With DFT-r2SCAN, we obtain for neutral cobalt on the arsenic site in CoBiAsO5 (space group #2) (32-site supercell) a mean outward shift of the defect site's first shell of neighbours of 0.139 Å and a largest shift of a host atom of 0.198 Å.
With r²SCAN+SOC, we obtain for a (11-20)-oriented NaLiZnTe2 surface (space group #156) (slab thickness = 6.6 Å) an ionization energy of 5.10 eV.
Calculations on germanium on the phosphorus site (site 2 of 5) in In4Ga2P5As (space group #8) (1 out of 15) with DFT-HSE06 yield a calculated widest gap near the Fermi level of 1.049 eV and a calculated gap between filled and empty levels of 0.000 eV.
Calculations on a slab model of the (001) surface of Na2TiO3 (thickness ~8 Å, Ag replacing the outermost Na atoms) with optB86b-vdW yield an ionization energy of 6.31 eV.
With DFT-HSE06, we obtain for Sc8AlInSe2S4 (space group #12) a formation energy of -1.49 eV/atom.
With DFT-HSE06, we obtain for a slab model of the (11-20) surface of Mg2YAs2 (thickness ≈ 11 Å, indices referred to the ordered cell) a density of states within about 0.2 eV of the Fermi level of 0.373 states/eV per atom.
Calculations on NaIn2BiI6 (space group #146) with r²SCAN+SOC (remark: doubtful: it includes the strain energy of another functional's geometry) yield a formation energy of -0.79 eV/atom.
With rev-vdW-DF2, we obtain for a nanosheet of HfTi2Te6 (space group #162) (4 monolayers) a density of states within about 0.2 eV of the Fermi level of 0.448 states/eV per atom.
With HISS, we obtain for the (100) surface of cadmium(II) selenide (CdSe) (space group #59) (slab thickness = 6.5 Å) an ionization energy of 6.59 eV. Experiment gives CdSe (P63mc) an ionisation energy of 6.6 eV (photoemission threshold).
With DFT-PBEsol, we obtain for the (010) surface of iron monoaluminide (FeAl) (space group #74) (slab thickness = 8.0 Å) a work function of 4.80 eV.
With DFT-r2SCAN, we obtain for a neutral Al vacancy (site 4 of 5) in InAl5N5As (space group P3m1) (36-atom cell) a mean outward shift of the defect site's first shell of neighbours of 0.191 Å and a largest shift of a host atom of 0.969 Å.
With DFT-PBEsol, we obtain for Au substituting for Rh in TiRhCo2 (space group P4/mmm) (1 in 8) a density of states within about 0.4 eV of the Fermi level of 1.246 states/eV per atom.
Calculations on YMo2W2Cu3O12 (space group #12) with HSE03 (remark: doubtful: it includes the strain energy of another functional's geometry) yield an energy of mixing from YW4Cu3O12 and YMo4Cu3O12 in the Im-3 structure of -88.71 meV/atom.
With DFT (LDA), we obtain for P substituting for As (site 2 of 4) in Mn4As6S3 (space group R3m) (1 in 12) (remark: doubtful: it includes the strain energy of another functional's geometry) a substitution energy of -0.45 eV.
With PET-OMat-S (machine-learned potential), we obtain for a (010)-oriented ZrMnGe surface (space group #62) (slab thickness = 5.6 Å) a surface energy of 1.91 J/m2.
Calculations on Ba3SrO3 (space group R3m) with SCAN yield a calculated band gap of 0.45 eV.